Calculated properties

B3 MgO
functional: DFT (PBE)
B0: 116 GPa
experiment: MgO (magnesiowustite): bulk modulus = 160 GPa (isothermal)

alumotantite (TaAlO4), (010) surface, film thickness 16.9 Å
functional: PBE0@PBE
electron affinity (EA): 2.76 eV

Sb2Te3 (R-3m), two-dimensional crystal, layer number N = 1
functional: r2SCAN+D4
remark: doubtful: it includes the strain energy of another functional's geometry
ΔEf: -0.08 eV/atom

cubic TiBaO3
functional: DFT-LDA
volume: 12.3 A^3/atom
experiment: volume = 12.89 Å³/atom (diffraction)

InKS2(11-20) surface (R-3m), film thickness 7.8 Å
functional: r2SCAN+rVV10
remark: doubtful: it includes the strain energy of another functional's geometry
γ_surf: 0.40 J m-2

Bi2SSeTe (R3m), two-dimensional crystal, 3-layer slab
functional: PBE+D3(BJ)
nearest-neighbor distance averaged over all atoms: 2.942 angstrom
thickness t measured between outermost atomic centres: 26.20 angstrom
average interlayer spacing: 9.631 angstrom

CoSBr (Pmmn), two-dimensional crystal, 2-layer slab
functional: DFT (PBE)
near-Fermi-level density of states (DOS, window half-width ≈ 0.2 eV): 0.296 states/eV per atom

CoNi3Si4, (100) film, about 8 Å thick (on the ordered crystal's own axes)
functional: RPBE
workfunction: 4.80 eV

GaAlNP (P3m1), (11-20) surface, 8.6 Å film
functional: DFT-LDA
nearest-neighbor distance averaged over all atoms: 2.016 angstrom
geometric slab thickness excluding atomic radii: 8.172 angstrom
closest atom–atom distance: 1.766 angstrom

InGaSe2 (Cm), sheet, 2 layers
functional: PBE+D3(BJ)
cleavage energy: 0.30 J m-2

ordered In0.5GaAl0.5S3 (R3)
functional: PET-OMat-S+D3(BJ) (machine-learned potential)
elastic modulus C44: 20.83 GPa
highest Γ-point phonon frequency of the simulation cell: 375.6 cm⁻¹
energy of mixing ΔE_mix (reference states: Ga3AlS6 and In3AlS6, both in space group R3): 6.917 meV per atom
Poisson's ratio (Voigt–Reuss–Hill average): 0.348
longitudinal acoustic velocity (polycrystalline average): 5.510 km s⁻¹
isotropic aggregate VS: 2.663 km s⁻¹

In4GaP5 (R3m)
functional: r2SCAN meta-GGA
CBM effective mass: 0.08 mₑ

In2Ga3As5 (C2), (100) surface, 13.8 Å film
functional: DFT (PBEsol)
γ_surf: 0.83 J m-2

dhcp Al(0001) surface, film thickness 4.7 Å
functional: SCAN
remark: doubtful
near-Fermi-level density of states (DOS, window half-width ≈ 0.2 eV): 0.484 states/eV per atom

Al2CoO4 spinel, neutral Co vacancy (V_Co), 28-atom supercell, referenced to the pure elements
functional: DFT (PBEsol)
remark: doubtful
E_form: 2.23 eV

Co2CuS4 (Fd-3m)
functional: DFT-LDA
near-Fermi-level density of states (DOS, window half-width ≈ 0.4 eV): 0.518 states/eV per atom

AgCo3 (Pm-3m)
functional: r2SCAN meta-GGA
remark: doubtful: it includes the strain energy of another functional's geometry
ΔEf: 0.30 eV/atom

Cu5Ni5La2 (Amm2)
functional: DFT (PBE)
near-Fermi-level density of states (DOS, window half-width ≈ 0.4 eV): 0.562 states/eV per atom

Al4PAs3 (Pmm2), Ge substituting for As (site 2 of 2), 1 in 12
functional: DFT (PBE)
remark: doubtful: it includes the strain energy of another functional's geometry
ΔE_sub: 1.90 eV

ordered Ba0.5Sr0.5Si2 (P2/m), Al substituting for Si (Al_Si) (site 1 of 2), 1 out of 16
functional: DFT (PBEsol)
ΔE_sub: 0.13 eV

ordered Bi2S1.5Te1.5 (C2/m)
functional: PET-MAD-S 1.6+D3(BJ) (machine-learned potential)
volume: 30.3 A^3/atom

FeB, (001) thin film, thickness ≈ 8 Å
functional: revPBE
net magnetization: 0.83 μB per atom

2H-ZnSe(10-10) surface, film thickness 10.5 Å
functional: DFT (PBE)
calculated min. direct gap: 1.651 eV
experiment: bulk ZnSe (wurtzite, P63mc): band gap = 2.8 eV

In2PSb (R3m)
functional: PET-OMat-S (machine-learned potential)
elastic modulus C44: 16.79 GPa

Fe2RhCo (Fm-3m), (110) surface, 6.1 Å film
functional: DFT (PBEsol)
workfunction: 4.93 eV

WMoNbS6 (P1)
functional: DFT (PBEsol)
calculated bandgap: 0.00 eV

CoMoSi (F-43m)
functional: SCAN
net magnetization: 0.30 μB per atom

ZrGa3 (I4/mmm), (100) surface, 7.7 Å film
functional: vdW-DF-cx
near-Fermi-level density of states (DOS, window half-width ≈ 0.2 eV): 0.663 states/eV per atom

ordered W0.5Mo0.5SSe (Cm)
functional: r2SCAN+rVV10
calculated bandgap: 0.96 eV
experiment: W0.5Mo0.5SSe (alloy, P63/mmc): optical gap = 1.74 eV (nanostructure, UV-Vis absorbance)

SnS2, two-dimensional crystal
functional: DFT-LDA
electron affinity (EA): 5.43 eV

ZnSiO3 (Imm2), neutral O vacancy (V_O) (site 1 of 4), 30-atom host supercell
functional: DFT (PBEsol)
average nearest-neighbor outward relaxation at the defect site: -0.237 angstrom
largest host-atom relaxation distance: 0.808 angstrom

ordered In0.5Ga0.5P (Amm2)
functional: r2SCAN meta-GGA
hole conductivity effective mass (directional harmonic mean): 0.209 mₑ